Computed values

Task: estimate the PBEsol result for CuAuPt4Co2 (space group P4mm) ((110) in-plane biaxial strain of -3%).
Answer: magnetic moment per atom 0.6 μB per atom

Q: What does HSE06 give for TiFe3Al2 (space group P4/mmm)?
A: The magnetic moment per atom is 0.4 μB per atom.

Q: What does MS0 give for Fe4USi4 (space group I4/m) (+3.6% biaxial strain parallel to (001), zero out-of-plane strain) (remark: not the ground state)?
A: The magnetic moment per atom is 0.4 μB per atom.

Q: What does r2SCAN give for Al4Ni2CoIr (space group Cm)?
A: The magnetic moment per atom is 0.2 μB per atom.

Task: estimate the r2SCAN result for Fe3Pd3Pt2Ni2 (space group Pm).
Answer: magnetic moment per atom 1.2 μB per atom

Task: estimate the HSE12s result for LiMgPdSn-type CoFeCrGe ((001) in-plane biaxial strain of +0.8%).
Answer: magnetic moment per atom 1.5 μB per atom
In experiments on unstrained CoFeCrGe (F-43m), the saturation moment per atom is 0.75 μB (polycrystal, 5 K, M(H) in a PPMS).

Q: What does r2SCAN give for Ga5Mn3 (space group Pmmm)?
A: The magnetic moment per atom is 1.2 μB per atom.

Task: estimate the r2SCAN result for NbGdBa2O6 (space group Fm-3m).
Answer: magnetic moment per atom 0.7 μB per atom

Q: What does TASK give for CrFrS2 (space group R-3m) (parallel magnetic moments)?
A: The magnetic moment per atom is 0.8 μB per atom.

Task: estimate the TM result for ordered ReSnS3.5Se0.5 (space group P3m1).
Answer: magnetic moment per atom 0.1 μB per atom

Q: What does r2SCAN give for Zr2VAl3 (space group R-3m) (spins ferromagnetic)?
A: The magnetic moment per atom is 0.2 μB per atom.

Task: estimate the LDA (VWN) result for Co5Pd (space group P-3m1).
Answer: magnetic moment per atom 1.4 μB per atom

Q: What does r2SCAN give for Sn3Pu (space group Pm-3m) (remark: not the ground state)?
A: The magnetic moment per atom is 1.4 μB per atom.

Task: estimate the rev-vdW-DF2 result for NiInAg2F8 (space group P2/m).
Answer: magnetic moment per atom 0.1 μB per atom

Q: What does r2SCAN give for Ni3CaSiGe3O12 (space group R-3)?
A: The magnetic moment per atom is 0.3 μB per atom.

Task: estimate the PBEsol result for Ba3NiO4 (space group R-3c) (+2% uniaxial strain along [0001], other dimensions held).
Answer: magnetic moment per atom 0.2 μB per atom

Q: What does r2SCAN+D3(BJ) give for orthorhombic CuGeO3?
A: The magnetic moment per atom is 0.2 μB per atom.

Task: estimate the LDA result for K2NiF4 (space group I4/mmm) (remark: not the ground state).
Answer: magnetic moment per atom 0.3 μB per atom

Q: What does r2SCAN give for ZrMnIr (space group Imma) (+1.5% biaxial strain in the (001) plane)?
A: The magnetic moment per atom is 0.0 μB per atom.

Task: estimate the r2SCAN result for CoIrScGe (space group F-43m) (under an applied pressure of 15 GPa).
Answer: magnetic moment per atom 0.3 μB per atom

Task: estimate the WC result for double perovskite MoFeSr2O6 (space group I4/m).
Answer: magnetic moment per atom 0.4 μB per atom
As measured, it has a saturation moment per atom of 0.36 μB (tetragonal double perovskite, reduced by Fe/Mo antisite defects).

Q: What does PBEsol give for Zn2NiPd3 (space group P4/mmm)?
A: The magnetic moment per atom is 0.1 μB per atom.

Q: What does LDA give for antiperovskite CuCo3N?
A: The magnetic moment per atom is 0.5 μB per atom.

Task: estimate the PBEsol result for Fe3CoPtNi (space group P4mm).
Answer: magnetic moment per atom 1.8 μB per atom